Computed values

1. Zr2InBiTe2 (P-4m2): GGA-PBEsol (remark: doubtful) N(E) within ~0.2 eV of EF 0.242 states/eV per atom
2. rock-salt MgS (Fm-3m, No. 225), at a pressure of 10 GPa: PBEsol+D3(BJ)-ATM average volume per atom 15.3 A^3/atom; vs observed: MgS (Fm-3m) at ambient pressure: volume 17.61 Å³/atom (diffraction)
3. tetragonal Br₂Cd₄NSb (I-4m2, No. 119): GGA-PBEsol (remark: doubtful) N(E) within ~0.2 eV of EF 0.238 states/eV per atom
4. orthorhombic ordered AlP₀.₂₅As₀.₅Sb₀.₂₅ (Pmm2, No. 25), biaxially strained by +3% in the (001) plane: GGA-PBEsol (remark: doubtful) one-third of the trace of the high-frequency dielectric tensor 10.42, zero-frequency electronic refractive index (directional average) 3.228
5. trigonal Ge₂Si (P-3m1, No. 164): GGA-PBE calculated band gap Eg 0.47 eV
6. tetragonal KMgN₂Y (P-4m2, No. 115), at a pressure of 3 GPa: GGA-PBEsol average electron effective mass 0.33 m_e
7. GaSe, atomically thin sheet: PET-OMat-S (machine-learned potential) average in-plane Young's modulus Y2D 63.15 N/m
8. orthorhombic Ge₂N₂O (Cmc2₁, No. 36): GGA-PBEsol (remark: doubtful) formation enthalpy -0.62 eV per atom